| Formula | Symmetry | Case | Method | Computed minimum direct band gap [eV] | observed |
|---|---|---|---|---|---|
| pyrite-type germania | - | - | GW (G0W0 from PBE) | 1.886 | GeO2 (rutile, P42/mnm): band gap = 4.6 eV |
| HfSi7C8 | Pm | - | GFN1-xTB (tight binding) | 1.554 | - |
| trigonal Sc2Ge2Te5 | P-3m1 | (0001) plane strained biaxially by +0.8% | HSE06 | 1.061 | - |
| rhombohedral indium gallium sulfide InGaS2 | R3m | (0001) plane strained biaxially by -1% | LDA | 0.924 | - |
| 6H-silicon carbide | - | starting from P63mc structure 2 | GW (G0W0 from PBE) | 4.107 | SiC (cubic, F-43m): smallest direct gap = 6.0 eV (300 K) |
| orthorhombic Ge2CO6 | C222 | in the Si2CO6 lattice | LDA | 3.972 | - |
| tetragonal strontium hafnium titanium oxide Sr3HfTiO7 | I4mm | (001) plane strained biaxially by -2.4% | PBE0 | 4.463 | - |
| monoclinic sodium lithium niobium oxide Na3LiNb4O12 | C2 | (001) plane strained biaxially by +0.75% | HSE06@PBE | 5.852 | - |
| cubic perovskite PTO | - | - | HSE06 | 2.719 | - |
| Pb2SnHfO6 | R3m | - | r2SCAN | 3.451 | - |
| tetragonal cesium monosilicide | I4_1/acd | (100) plane strained biaxially by +0.75% | PBE | 1.130 | - |
| CuAu-ordered InGaP2 | - | - | B3LYP | 1.875 | InGaP2 (alloy, F-43m): band gap = 1.9 eV (295 K) |